With PBEsol+D4, we obtain for In2Al2PAs3 in P-4m2 a volume of 24.3 Å³ per atom.
With r2SCAN+SOC, we obtain for ZrRuCu2 in P4/mmm a volume of 14.4 Å³ per atom.
Calculations on Zr3AuZn2 in P4/mmm with SevenNet-l3i5 (machine-learned potential) yield a volume of 19.4 Å³ per atom.
In experiments on unstrained ZnS (8-layer polytype, P63mc), the volume is 19.71 Å³/atom (diffraction). Calculations on 8H-ZnS (biaxial ε∥ = +0.8%, (11-20) plane) with Stillinger-Weber (force field) yield a volume of 19.9 Å³ per atom.
Experimentally, CuAlSe2 (I-42d) has a volume of 21.54 Å³/atom (diffraction). With DFT (LDA), we obtain for chalcopyrite CuAlSe2 in I-42d a volume of 20.6 Å³ per atom.
With PBEsol+D3, we obtain for Na2AuH5 in I4mm a volume of 11.6 Å³ per atom.
Calculations on Rb2AuF in R-3m with DFT-HSE06 yield a volume of 31.9 Å³ per atom.
Calculations on Ga2Si2O7 in C2/m with DFT-HSE06 yield a volume of 10.4 Å³ per atom.
Calculations on Lu2InGaN4 in Amm2 with mBEEF yield a volume of 15.0 Å³ per atom.
With HSEsol, we obtain for Ta2MoLi in P4/mmm a volume of 15.7 Å³ per atom.
With DFT-HSE06, we obtain for Y4RuNi in I422 a volume of 24.2 Å³ per atom.
When CoSi2 (Fm-3m) at ambient pressure is measured, the volume is 12.87 Å³/atom (diffraction). With DFT-HSE06, we obtain for CoSi2 in I4/mcm (at a pressure of 4.5 GPa) a volume of 11.4 Å³ per atom.